Simulation summary

PBE+D3(BJ) gives Nb2S2SeTe (space group P3m1) (P3m1 order with 23% unlike pairs) (remark: doubtful) an average DOS within approximately ±0.4 eV of the Fermi level of 0.800 states/eV per atom.
PET-OMat-S (machine-learned potential) gives the cadmium zinc tungsten oxide CdZnW$_{2}$O$_{8}$ (space group P2, monoclinic) a bulk elastic modulus of 121 GPa.
PBE+D3(BJ) predicts that diphosphorus triselenide (space group P2$_{1}$/c, monoclinic) (ε_[100] = -1.2%, uniaxial) has a calculated energy gap of 0.86 eV.
As measured, SrO (Fm-3m) has a longitudinal speed of sound of 5.817 km/s (rock salt, single crystal, 298 K, Hill average from single-crystal constants, ultrasonic pulse), a transverse speed of sound of 3.43 km/s (rock salt, single crystal, 300 K, Hill average from single-crystal constants, ultrasonic pulse) and a Debye temperature of 446 K (rock salt, calorimetric, from very high temperature heat capacity). rigid-ion Morse (force field) predicts that rock-salt SrO (space group Fm-3m) has a polycrystalline longitudinal sound velocity of 5.102 km/s, a polycrystalline transverse sound velocity of 2.868 km/s and a Θ$_{D}$ (elastic) of 369.3 K.
GGA-PBEsol predicts that YVCoAu intermetallic (space group Amm2, orthorhombic) (external pressure of 10 GPa) has a cell volume per atom of 16.7 Å3/atom.
GGA-PBEsol predicts that Ru2IrAg (space group Pmm2) (+1% biaxial strain in the (001) plane) has a longest Ru–neighbour distance in the first coordination sphere of 2.998 Å and a strain along the (001) plane normal of -0.945 %.
PET-OMat-S (machine-learned potential) predicts that a sheet of Hf3ZrSe7Te (+2.4% biaxial strain in its plane) has a strain energy E$_{s}$ of 10.56 meV/atom and a mean in-plane stress (σ$_{xx}$ + σ$_{yy}$)/2 (negative in compression) of 1.599 N/m.
PBE+D3(BJ) predicts that LiBiSbCl (space group R3m, rhombohedral) (external pressure of 1 GPa) has a calculated direct gap E$_{g}$,dir of 1.180 eV.
GGA-PBEsol gives Sc4InN5 (space group Immm) a bulk elastic modulus of 206 GPa.
CHGNet 0.3.0 (machine-learned potential) predicts that GaBAs$_{2}$ (space group R3m, rhombohedral) ((10$\bar{1}$0) in-plane biaxial strain of +2%) has a strain energy E$_{s}$ of 4.228 meV/atom and a half-trace of the in-plane stress tensor (compression negative) of 1.498 GPa.
GGA-PBE predicts that BeGa2O4 (space group P21/m) (+1.2% biaxial strain in the (001) plane) (remark: without LO-TO splitting) has a top zone-centre optical mode of 808 cm^-1.
GGA-PBE predicts that Mo3Fe2C (space group P4132) has a largest local magnetic moment (spin contribution) of 2.140 Bohr magnetons.
MACE-MPA-0 (machine-learned potential) gives Mn$_{4}$AuZn$_{3}$ intermetallic (space group P4/mmm, tetragonal) a cell volume per atom of 14.6 Å3/atom.
PW91 gives In$_{2}$GaP$_{2}$Sb (space group I4mm, tetragonal) (remark: doubtful) an average DOS within approximately ±0.2 eV of the Fermi level of 0.546 states/eV per atom.
As measured, Cu3NbS4 (P-43m) has a volume of 20.80 Å³/atom (294 K, diffraction). MACE-MPA-0 (machine-learned potential) gives sulvanite Cu3NbS4 (space group P-43m) a cell volume per atom of 21.4 Å3/atom.
r²SCAN gives NbRu (space group R-3m) an average DOS within approximately ±0.2 eV of the Fermi level of 1.226 states/eV per atom and a ⟨v$_{F}$⟩ of 4.226 10⁵ m/s.